First-principles data

AgNbTeO6 (P-31c) / r²SCAN (remark: has imaginary modes) / electronic permittivity: 4.75 / refractive index: 2.18 / birefringence: 0.357 / reflectance below the gap: 0.138 / electronic polarisability: 16.3 Å³ per formula unit / highest polar longitudinal frequency: 698 cm-1
Cs2KCuF6 (Fm-3m) / HSE / electronic permittivity: 2.44 / refractive index: 1.56 / birefringence: 0.000 / reflectance below the gap: 0.048 / electronic polarisability: 13.9 Å³ per formula unit
Ca5N2S2 (C2/m) / HSE / electronic permittivity: 4.74 / refractive index: 2.18 / birefringence: 0.020 / reflectance below the gap: 0.137 / electronic polarisability: 24.6 Å³ per formula unit
Ag2AlF5 (Immm) / r²SCAN / electronic permittivity: 2.64 / ionic permittivity: 4.19 / refractive index: 1.62 / birefringence: 0.059 / reflectance below the gap: 0.057 / electronic polarisability: 8.70 Å³ per formula unit
wurtz-kesterite Li2ZnSnS4 / HSE / electronic permittivity: 4.48 / refractive index: 2.12 / birefringence: 0.046 / reflectance below the gap: 0.128 / electronic polarisability: 22.0 Å³ per formula unit
HgCd4S5 (R3m) / r²SCAN and r²SCAN+rVV10 / electronic permittivity: 6.19 / ionic permittivity: 4.74 / refractive index: 2.49 / birefringence: 0.048 / reflectance below the gap: 0.182 / electronic polarisability: 38.0 Å³ per formula unit
Ba4Zr3O10 (I4/mmm) / r²SCAN / electronic permittivity: 4.33 / ionic permittivity: 36.5 / refractive index: 2.08 / birefringence: 0.009 / reflectance below the gap: 0.123 / electronic polarisability: 33.6 Å³ per formula unit
Ag2CdSiSe2S2 (Fmm2) / HSE / electronic permittivity: 5.97 / refractive index: 2.44 / birefringence: 0.083 / reflectance below the gap: 0.176 / electronic polarisability: 28.5 Å³ per formula unit
ScIn2AlO6 (R3) / r²SCAN / electronic permittivity: 4.14 / ionic permittivity: 10.0 / refractive index: 2.03 / birefringence: 0.065 / reflectance below the gap: 0.116 / electronic polarisability: 13.7 Å³ per formula unit
CrThS3 (Pnma) / r²SCAN and HSE06 / electronic permittivity: 7.96 / ionic permittivity: 12.9 / refractive index: 2.82 / birefringence: 0.165 / reflectance below the gap: 0.227 / electronic polarisability: 17.4 Å³ per formula unit
CrOF (Cmcm) / HSE / electronic permittivity: 3.21 / refractive index: 1.79 / birefringence: 0.426 / reflectance below the gap: 0.080 / electronic polarisability: 3.82 Å³ per formula unit
In2HfF6 (P-3m1) / r²SCAN and r²SCAN+rVV10 / electronic permittivity: 3.34 / ionic permittivity: 26.1 / refractive index: 1.83 / birefringence: 0.139 / reflectance below the gap: 0.086 / electronic polarisability: 16.3 Å³ per formula unit
K5CuSb2 (R-3m) / HSE / electronic permittivity: 5.74 / refractive index: 2.39 / birefringence: 0.355 / reflectance below the gap: 0.169 / electronic polarisability: 40.8 Å³ per formula unit
BaMg2Si2O7 (C2/c) / HSE / electronic permittivity: 2.68 / refractive index: 1.64 / birefringence: 0.018 / reflectance below the gap: 0.058 / electronic polarisability: 13.5 Å³ per formula unit
BiGaSe3 (Ama2) / HSE / electronic permittivity: 8.15 / refractive index: 2.85 / birefringence: 0.505 / reflectance below the gap: 0.231 / electronic polarisability: 24.3 Å³ per formula unit
BaNdCuO2(BO3) (P4bm) / r²SCAN and HSE06 / electronic permittivity: 4.03 / ionic permittivity: 11.1 / refractive index: 2.01 / birefringence: 0.139 / reflectance below the gap: 0.112 / electronic polarisability: 13.7 Å³ per formula unit
CaFe3O5 (Cmcm) / r²SCAN+U and HSE06 / electronic permittivity: 5.37 / ionic permittivity: 16.8 / refractive index: 2.32 / birefringence: 0.043 / reflectance below the gap: 0.158 / electronic polarisability: 13.7 Å³ per formula unit
La2TiVS6 (P21/c) / HSE / electronic permittivity: 9.12 / refractive index: 3.02 / birefringence: 0.140 / reflectance below the gap: 0.252 / electronic polarisability: 36.8 Å³ per formula unit
Ag3NiF7 (C2/m) / HSE / electronic permittivity: 8.93 / refractive index: 2.99 / birefringence: 2.682 / reflectance below the gap: 0.248 / electronic polarisability: 25.5 Å³ per formula unit
Al2CS (I-42d) / HSE / electronic permittivity: 5.89 / refractive index: 2.43 / birefringence: 0.061 / reflectance below the gap: 0.173 / electronic polarisability: 9.00 Å³ per formula unit
Na2Li3CoO4 (Pnnm) / HSE / electronic permittivity: 3.13 / refractive index: 1.77 / birefringence: 0.041 / reflectance below the gap: 0.077 / electronic polarisability: 10.4 Å³ per formula unit
ZnHfN2 (I41/amd) / HSE / electronic permittivity: 7.79 / refractive index: 2.79 / birefringence: 0.055 / reflectance below the gap: 0.223 / electronic polarisability: 7.51 Å³ per formula unit
zinc-blende InP (F-43m) / HSE / electronic permittivity: 9.07 / refractive index: 3.01 / birefringence: 0.000 / reflectance below the gap: 0.252 / electronic polarisability: 8.87 Å³ per formula unit [experiment: electronic permittivity = 9.52 (cubic), refractive index = 3.45 (zincblende, 298 K)]
CaFeOSe (Cmc21) / r²SCAN and HSE06 / electronic permittivity: 4.90 / ionic permittivity: 5.15 / refractive index: 2.21 / birefringence: 0.136 / reflectance below the gap: 0.143 / electronic polarisability: 10.1 Å³ per formula unit
RhF3 (Fd-3m) / HSE / electronic permittivity: 2.80 / refractive index: 1.67 / birefringence: 0.000 / reflectance below the gap: 0.064 / electronic polarisability: 6.07 Å³ per formula unit
BN (P63/mmc) / HSE / electronic permittivity: 3.54 / refractive index: 1.88 / birefringence: 0.529 / reflectance below the gap: 0.094 / electronic polarisability: 2.07 Å³ per formula unit [experiment: electronic permittivity = 4.95 (hexagonal, in the basal plane), refractive index = 1.952 (3-coordinated, at 589 nm, mean over crystal directions), size of the birefringence = 0.9 (hexagonal layered (hBN), single crystal, at 250 nm, optically negative, imaging spectroscopic ellipsometry)]
Ba2InO3Cl (P4/nmm) / r²SCAN / electronic permittivity: 3.82 / ionic permittivity: 15.3 / refractive index: 1.95 / birefringence: 0.022 / reflectance below the gap: 0.104 / electronic polarisability: 15.7 Å³ per formula unit
InSiSe3 (C2/m) / HSE / electronic permittivity: 7.43 / refractive index: 2.73 / birefringence: 0.289 / reflectance below the gap: 0.215 / electronic polarisability: 20.6 Å³ per formula unit
rhombohedral YOCl / HSE / electronic permittivity: 3.27 / refractive index: 1.81 / birefringence: 0.090 / reflectance below the gap: 0.083 / electronic polarisability: 5.92 Å³ per formula unit
SrAg2Te2 (P-3m1) / HSE / electronic permittivity: 7.37 / refractive index: 2.71 / birefringence: 0.005 / reflectance below the gap: 0.213 / electronic polarisability: 23.4 Å³ per formula unit
BiP3O9 (P21/c) / r²SCAN / electronic permittivity: 3.01 / ionic permittivity: 7.57 / refractive index: 1.73 / birefringence: 0.034 / reflectance below the gap: 0.072 / electronic polarisability: 16.4 Å³ per formula unit
NiMn2(PO4)3 (C2) / HSE / electronic permittivity: 3.82 / refractive index: 1.95 / birefringence: 0.046 / reflectance below the gap: 0.104 / electronic polarisability: 24.1 Å³ per formula unit